At the HSE06 level, CuZn2InSe4 (space group I-42m) shows a calculated minimum direct band gap of 1.44 eV, a calculated fundamental gap including spin–orbit effects of 1.34 eV, a calculated density of 5.40 g/cm^3 and a decomposition energy (negative if stable) of 4 meV atom⁻¹.
According to r²SCANh, cubic CaTa₂O₆ has a calculated minimum direct band gap of 3.82 eV, a calculated fundamental gap including spin–orbit effects of 3.69 eV, a calculated density of 7.06 g/cm^3 and a decomposition energy (negative if stable) of 89 meV atom⁻¹. As measured, CaTa2O6 (phase not stated) has a band gap of 4.0 eV.
According to HSE06, Cd2ZnSe3 (space group Cc) has a calculated minimum direct band gap of 1.72 eV, a calculated fundamental gap including spin–orbit effects of 1.59 eV, a calculated density of 5.43 g/cm^3 and a decomposition energy (negative if stable) of 5 meV atom⁻¹. When Cd2ZnSe3 (alloy, P63mc) is measured, the band gap is 1.99 eV (295 K, photoluminescence).
According to HSE06, Tl2CdO2 (space group R-3m) has a calculated minimum direct band gap of 2.05 eV.
According to HSE06, Sr5Ge2Po2 (space group Cmce) has a calculated minimum direct band gap of 1.42 eV and a calculated fundamental gap including spin–orbit effects of 1.31 eV.
At the HSE06 level, monoclinic Ba₃Sr₆Mg₆Cu₆As₄P₈ (space group C2/m) shows a calculated minimum direct band gap of 1.57 eV, a calculated fundamental gap including spin–orbit effects of 0.78 eV, a calculated density of 4.38 g/cm^3 and a decomposition energy (negative if stable) of 24 meV atom⁻¹.
At the HSE06+D3 level, chalcopyrite MnSnAs₂ shows a calculated minimum direct band gap of 1.66 eV and a calculated density of 5.24 g/cm^3.
According to r²SCAN, Ac4Be3O9 (space group Amm2) has a calculated minimum direct band gap of 3.83 eV.
According to HSE06, wurtzite-stannite Cu₂ZnGeS₄ (space group Pmn2₁) has a calculated minimum direct band gap of 1.83 eV, a calculated fundamental gap including spin–orbit effects of 1.83 eV, a calculated density of 4.31 g/cm^3 and a decomposition energy (negative if stable) of -14 meV atom⁻¹. In experiments on it, the smallest direct gap is 2.38 eV (300 K, electrolyte electroreflectance), the band gap is 2.0 eV (orthorhombic) and the density is 4.35 g/cm³ (orthorhombic).
At the HSE06 level, trigonal ZnAlPSe (space group P3m1) shows a calculated minimum direct band gap of 2.96 eV and a calculated fundamental gap including spin–orbit effects of 2.61 eV.
At the r²SCAN level, tetragonal Ge₅TeS₉ (space group P-4) shows a calculated minimum direct band gap of 2.11 eV.
According to HSE06, orthorhombic GeAs₂Te₄ (space group Pmn2₁) has a calculated minimum direct band gap of 0.24 eV.
At the HSE06+D3 level, rhombohedral InAl₃S₆ (space group R3m) shows a calculated minimum direct band gap of 3.01 eV, a calculated fundamental gap including spin–orbit effects of 2.47 eV, a calculated density of 3.24 g/cm^3 and a decomposition energy (negative if stable) of 58 meV atom⁻¹.
According to HSE06, CrVO4-type InVO₄ has a calculated minimum direct band gap of 4.71 eV and a calculated fundamental gap including spin–orbit effects of 4.71 eV.
According to r²SCAN+U+rVV10, WSiO5 (space group P4/n) has a calculated minimum direct band gap of 4.03 eV.
At the r²SCAN+U level, monoclinic K₃ZnW₂O₉ (space group P2₁/c) shows a calculated minimum direct band gap of 1.27 eV.
According to HSE06, cubic Ag₃TaS₄ (space group P-43m) has a calculated minimum direct band gap of 3.33 eV and a calculated fundamental gap including spin–orbit effects of 2.70 eV.
According to r²SCAN+rVV10, Zn3BeO4 (space group P-43m) (no spin) has a calculated minimum direct band gap of 2.16 eV.
According to HSE06, hexagonal Be₃ScN₃ (space group P6₃/mmc) has a calculated minimum direct band gap of 3.61 eV.
At the HSE06 level, Nb2SiTe4 (space group P21/c) shows a calculated minimum direct band gap of 0.67 eV and a calculated fundamental gap including spin–orbit effects of 0.32 eV. Experimentally, it has a band gap of 0.3 eV (monoclinic layered, single crystal, 77 K, ARPES).
At the HSE06 level, tetragonal HfSn₂O₄ (space group P4₂/mbc) shows a calculated minimum direct band gap of 2.68 eV and a calculated fundamental gap including spin–orbit effects of 2.65 eV.
At the HSE06 level, triclinic Mg₁₁Ga₁₈S₃₆ (space group P1) shows a calculated minimum direct band gap of 3.66 eV, a calculated fundamental gap including spin–orbit effects of 3.63 eV and a calculated density of 2.90 g/cm^3.
According to HSE06, tetragonal Y₂Al₂₅N₂₇ (space group I-4m2) has a calculated minimum direct band gap of 2.09 eV and a calculated fundamental gap including spin–orbit effects of 2.08 eV.
At the HSE06 level, orthorhombic K₆Li₄O₅ (space group P222₁) shows a calculated minimum direct band gap of 2.63 eV, a calculated density of 2.29 g/cm^3 and a decomposition energy (negative if stable) of 30 meV atom⁻¹.
According to PBE0, orthorhombic YBiO₂Cl₂ (space group Pmm2) has a calculated minimum direct band gap of 5.45 eV and a calculated density of 5.69 g/cm^3.
According to HSE06, AlTiTaO6 (space group P42nm) has a calculated minimum direct band gap of 3.67 eV and a calculated fundamental gap including spin–orbit effects of 3.67 eV.
At the HSE06 level, trigonal AlSi₃C₃N (space group P3m1) shows a calculated minimum direct band gap of 4.58 eV, a calculated density of 3.24 g/cm^3 and a decomposition energy (negative if stable) of 26 meV atom⁻¹.
At the HSE06 level, monoclinic Zn₁₂ScZrTi₄O₇N₁₁ (space group Pc) shows a calculated minimum direct band gap of 3.18 eV, a calculated density of 5.15 g/cm^3 and a decomposition energy (negative if stable) of 68 meV atom⁻¹.
According to HSE06, YCu3I6 (space group Pmn21) has a calculated minimum direct band gap of 2.70 eV and a calculated fundamental gap including spin–orbit effects of 2.44 eV.
According to HSE06, monoclinic Ba₂Ca₂SnTe₅ (space group C2) has a calculated minimum direct band gap of 2.26 eV, a calculated fundamental gap including spin–orbit effects of 2.12 eV, a calculated density of 4.94 g/cm^3 and a decomposition energy (negative if stable) of 55 meV atom⁻¹.
At the PBE0 level, tetragonal LiBeVO₄ (space group I-4) shows a calculated minimum direct band gap of 6.27 eV, a calculated density of 2.81 g/cm^3 and a decomposition energy (negative if stable) of 27 meV atom⁻¹.
According to HSE06, hexagonal YHI₂ (space group P6₃/mmc) has a calculated minimum direct band gap of 3.91 eV and a calculated fundamental gap including spin–orbit effects of 3.44 eV.